{"formula": "TaWMo2S8", "sg": "Pmm2", "case": "neutral Ta interstitial, 24-atom cell, from the pure elements", "xc": "PET-MAD-S 1.6 (machine-learned potential)", "remark": "doubtful: it includes the strain energy of another functional's geometry", "E_f [eV]": 0.01}
{"formula": "α-tantalum hemicarbide", "sg": "#164", "case": "(10-10) surface plane, 13.4 Å film", "xc": "DFT-PBEsol", "average DOS within approximately ±0.2 eV of the Fermi level [states/eV per atom]": 0.645}
{"formula": "B2 MnRh", "case": "(110) surface plane, 4.2 Å film", "xc": "PW91", "remark": "doubtful: it includes the strain energy of another functional's geometry", "surface energy σ [J/m2]": 2.05}
{"formula": "ordered Li0.8Na0.2F", "sg": "#139", "case": "Cd substituting for Li (site 1 of 2), 1 in 20", "xc": "DFT-PBEsol", "theoretical width of the largest electronic gap close to E_F [eV]": 4.913, "theoretical E_gap (HOMO-LUMO) [eV]": 0.276}
{"formula": "Cd2S3Te2Zn3", "sg": "#160", "xc": "DFT-PBEsol", "lowest Γ-point phonon frequency excluding acoustic modes (imaginary reported as negative) [cm-1]": 22.62}
{"formula": "Zn6TeSO4", "sg": "Cm", "xc": "PW91", "remark": "doubtful: it includes the strain energy of another functional's geometry", "mixing energy relative to Zn3SO2 and Zn3TeO2 in the Cmc21 structure [meV atom⁻¹]": 10.88}
{"formula": "Hf2Si6Ti", "sg": "#21", "case": "neutral Si antisite on the Ti site, 36-atom cell", "xc": "DFT-PBEsol", "average nearest-neighbor outward relaxation at the defect site [angstrom]": 0.133, "largest displacement magnitude among host-lattice atoms [angstrom]": 0.201}
{"formula": "CdSSeZn", "sg": "#156", "case": "(11-20) surface plane, 8.1 Å film", "xc": "DFT-PBEsol", "electron affinity (EA) [eV]": 4.03}
{"formula": "Rh2O3(II)-type indium(III) oxide", "case": "(010) surface plane, 8.3 Å film", "lab value": "In2O3 (Ia-3): electron affinity 4.5 eV", "xc": "r2SCAN+D3(BJ)-ATM", "electron affinity (EA) [eV]": 5.73}
{"formula": "WTiSe4", "sg": "P-6m2", "case": "neutral Se vacancy (next to 3 W), 24-atom cell, from the pure elements", "xc": "PET-MAD-S 1.6 (machine-learned potential)", "remark": "doubtful: it includes the strain energy of another functional's geometry", "E_f [eV]": 3.75}
{"formula": "CoFe2Ni", "sg": "#123", "case": "(110) surface plane, 4.1 Å film", "xc": "DFT-PBE", "magnetization M [μB per atom]": 2.07}
{"formula": "ordered Sn0.25Si0.75", "sg": "#160", "case": "(11-20) surface plane, 4.0 Å film, hydrogen-capped", "xc": "HSEsol", "theoretical energy gap [eV]": 2.70}
{"formula": "Hf2Zr2S5Se3", "sg": "Cm", "xc": "PBE+D3(BJ)", "remark": "doubtful", "effective mass of electrons [m_e]": 0.48}
{"formula": "GeSb2SeTe3", "case": "Cl substituting for Se in a sheet, 1 in 4", "xc": "DFT-PBEsol", "substitutional energy [eV]": -0.39}
{"formula": "HfMgN2", "sg": "#122", "case": "(110) surface plane, 8.6 Å film", "xc": "DFT-PBEsol", "remark": "doubtful: it includes the strain energy of another functional's geometry", "surface energy σ [J/m2]": 1.89}
{"formula": "wurtzite zinc sulphide", "case": "(11-20) surface plane, 9.5 Å film", "lab value": "ZnS (phase not stated): ionisation energy 7.5 eV (photothreshold)", "xc": "DFT-PBEsol", "E_vac − E_VBM [eV]": 6.14}
{"formula": "ThCr2Si2-type Ir2Si2Y", "xc": "DFT (LDA)", "average DOS within approximately ±0.4 eV of the Fermi level [states/eV per atom]": 0.322}
{"formula": "CsFe2As2", "sg": "I4/mmm", "case": "(101) surface, 7.2 Å film", "xc": "DFT-PBEsol", "magnetization M [μB per atom]": 0.64}
{"formula": "ordered ZnS0.6Se0.4", "sg": "#8", "xc": "Stillinger-Weber (force field)", "volume [A^3/atom]": 21.2}
{"formula": "hexagonal SnTi3", "case": "(0001) surface plane, 4.7 Å film", "xc": "DFT-PBEsol", "surface energy σ [J/m2]": 1.70}
{"formula": "ordered Mg0.5Zn0.5O", "sg": "#26", "case": "(010) surface plane, 5.7 Å film", "lab value": "Mg0.5Zn0.5O (alloy, P63mc): band gap 4.5 eV (film)", "xc": "HSE06@PBE", "theoretical smallest direct gap [eV]": 4.057}
{"formula": "antifluorite lithium selenide", "case": "(110) surface plane, 12.8 Å film", "xc": "RPBE", "remark": "doubtful: it includes the strain energy of another functional's geometry", "surface energy σ [J/m2]": 0.45}
{"formula": "AlAs2BGa2N2", "sg": "#6", "xc": "PET-OMat-S (machine-learned potential)", "mixing energy relative to GaAlNAs and GaBNAs in the P3m1 structure [meV atom⁻¹]": 42.65}
{"formula": "ZrTi2N3", "sg": "C2/m", "case": "(100) surface, 19.6 Å film", "xc": "DFT-r2SCAN", "surface energy σ [J/m2]": 1.24}